Computed values

MoFe2B4 (space group Immm) by DFT-PBEsol => cell volume per atom 8.1 Å³ per atom; vs experiment: volume 8.47 Å³/atom (diffraction)
SnGe3C10 (space group R3m) by DFT-PBEsol => cell volume per atom 9.6 Å³ per atom